## SnOs₄Pa₂Li in P4/mmm
r2SCAN results
formation energy: 0.00 eV per atom

## LiVO3 in C2/c
HSE06 results
calculated Eg^dir: 4.63 eV
lab value: band gap = 3.1 eV (powder, 295 K, diffuse reflectance)

## Rb₃BSe₃ in P6₃/m
HSE06 results
formation energy: -0.96 eV per atom

## 2H-MoSe₂
G0W0@r2SCAN (with r2SCAN's spin-orbit coupling added) results
calculated Eg^dir (G0W0+SOC): 1.70 eV
lowest direct bandgap relative to the fundamental bandgap (one-shot GW with spin-orbit interaction): 0.36 eV

## ZnInON in Pca21
r2SCAN results
bulk modulus K: 137 GPa

## V₂Ti₂BeMgO₈ in C222₁
r2SCANh results
maximum atomic magnetic moment μ_max: 1.74 μB
μ_0M_s: 0.00 T
energy advantage of parallel spin alignment over the best alternative arrangement: -137 meV per magnetic atom

## CoAlB₂O₆ in P2/c
r2SCAN+U results
formation energy: -2.46 eV per atom

## Ba₃RbO₂ in Cmcm
r2SCAN results
shear modulus: 3 GPa
Young's modulus E: 7 GPa

## Be₂B₂O₅ in Cmc2₁, temperature: 300
r2SCAN results
κL along c at 300 K (r2SCAN-BTE): 87.87 W/(m·K)

## RaPo in Fm-3m, temperature: 600, bands: hse06, carriers: electrons, doping: 19
AMSET without the carriers' screening of phonons (r2SCAN's bands fitted to HSE06's, with spin-orbit coupling) results
thermoelectric power from AMSET for 10¹⁹ electrons/cm³ at 600 K: -317 uV/K
AMSET-calculated power factor (PF) at 600 K, maximised over electron concentration: 10.2 μW/(cm K²)
AMSET power factor at 600 K and optimal electron doping along the most favourable axis: 10.2 μW/(cm K²)
AMSET peak σS² along the most favourable axis divided by σS² along the least favourable axis at equal n-type doping and 600 K: 1.0
maximum figure of merit zT under electron doping at 600 K using an assumed lattice thermal conductivity: 0.39

## Zn₂SeS in P-4m2, temperature: 300
r2SCAN results
κL along c at 300 K (r2SCAN-BTE): 16.88 W/(m·K)

## Zr2Nb2In in I4/mmm
r2SCAN results
logarithmic moment ω_log of the Eliashberg spectral function at the r2SCAN level: 13.5 meV
r2SCAN London penetration depth λL in the clean limit: 60 nm
clean-limit coherence length (r2SCAN): 63 nm
r2SCAN superconducting gap anisotropy on the Fermi surface: 63 %
electron–phonon coupling constant times mean square phonon energy in r2SCAN: 200 meV²